1. ThCr2Si2-type BaPd2As2 [I4/mmm], (100) surface, 4.5 Å film: DFT-PBE work function φ 3.40 eV
2. NiAs-type CrSb [P63/mmc], (11-20) surface, 7.9 Å film: DFT-PBE work function φ 4.39 eV
3. V2MnFe [#123], (110) facet, 6.0 Å film: BLYP (remark: doubtful) work function φ 3.98 eV
4. Th3B2C3 [#10], (110) facet, 5.2 Å film: DFT-PBEsol work function φ 2.38 eV
5. C [#69], atomically thin sheet, 2 layers: DFT-PBEsol work function φ 4.36 eV [observed: C (graphene): work function = 4.5 eV (monolayer, pristine, undoped)]
6. PdNiGe2 [#31], (010) facet, 11.2 Å film: optB86b-vdW work function φ 4.74 eV
7. gamma-MoC [P-6m2], (11-20) surface, 8.7 Å film: DFT (r2SCAN) work function φ 4.28 eV [observed: MoC (phase not stated): work function = 3.8 eV]
8. half-Heusler MnPtSb, (110) facet, 10.9 Å film: DFT-PBEsol work function φ 4.62 eV
9. HfZrTaSe6 [#8], atomically thin sheet, 1 layer: DFT (LDA) work function φ 5.28 eV
10. BaCuF4 [#36], (010) facet, 21.4 Å film: DFT-PBEsol work function φ 5.87 eV
11. FeAs4 [#15], (001) facet, 14.8 Å film: DFT-PBEsol (remark: doubtful) work function φ 4.89 eV
12. TiSSe [#156], atomically thin sheet, 3 layers: DFT (LDA) (remark: doubtful) work function φ 5.79 eV
13. ZnPt, thin film exposing the (001) face, about 7 Å thick, with Hg for the outermost Pt: DFT-PBEsol work function φ 4.48 eV
14. CoCu2 [#225], (111) facet, 6.4 Å film: DFT-PBE (remark: doubtful: the cells may differ in a second way, such as a distortion that only some of them made, so their differences needn't come from the stated change) work function φ 4.32 eV
15. FeB-type TiSi [#62], (001) facet, 9.9 Å film: DFT (r2SCAN) work function φ 4.12 eV
16. GeSi3C3Sn [#156], (11-20) facet, 5.1 Å film: DFT-PBE work function φ 4.75 eV
17. CaB6 [Pm-3m], (110) surface, 14.7 Å film: DFT (LDA) work function φ 5.33 eV [observed: CaB6 (Pm-3m): work function = 2.86 eV (thermionic emission)]
18. PtSn4 [#68], (110) facet, 8.4 Å film: DFT-PBEsol work function φ 4.24 eV [observed: PtSn4 (orthorhombic PtSn4, Ccce): work function = 4.7 eV (film, (010) face, photoemission secondary electron cut-off)]
19. Cu2Sb [P4/nmm], (001) surface, 18.5 Å film: DFT-PBE work function φ 4.46 eV
20. Ru, thin film exposing the (10-10) face, about 9 Å thick, with Pt for the outermost Ru: DFT-PBE work function φ 5.39 eV
21. L11 NiCu [#166], (10-10) facet, 4.3 Å film: optB88-vdW work function φ 4.95 eV
22. CsK [#123], (110) facet, 12.2 Å film: MS2 work function φ 2.18 eV
23. AgCu2Sn [#63], (001) facet, 4.4 Å film: DFT (LDA) work function φ 4.77 eV
24. Ca2Sn [#62], (001) facet, 19.2 Å film: DFT-PBE work function φ 3.24 eV
25. HgTe, thin film exposing the (110) face, about 14 Å thick, with S for the outermost Te: DFT-PBE work function φ 5.25 eV
26. CsCl-type AlRu, (110) facet, 6.4 Å film: RPBE work function φ 4.66 eV
27. Ni4GeSi [Pmn21], (100) surface, 5.6 Å film: DFT-PBEsol work function φ 4.92 eV
28. IrAgSi2 [#31], (100) facet, 5.4 Å film: DFT-PBEsol work function φ 4.46 eV
29. ε-Ti2N [#136], (100) facet, 12.4 Å film: WC work function φ 2.45 eV
30. AlCu, (110) film, about 14 Å thick, with Sn for the outermost Al: DFT (LDA) work function φ 4.18 eV
31. HfW [Cmmm], (100) surface, 11.7 Å film: DFT (r2SCAN) work function φ 3.75 eV
32. Ti2Ni2GeSi [#31], (100) facet, 7.3 Å film: optB88-vdW work function φ 4.33 eV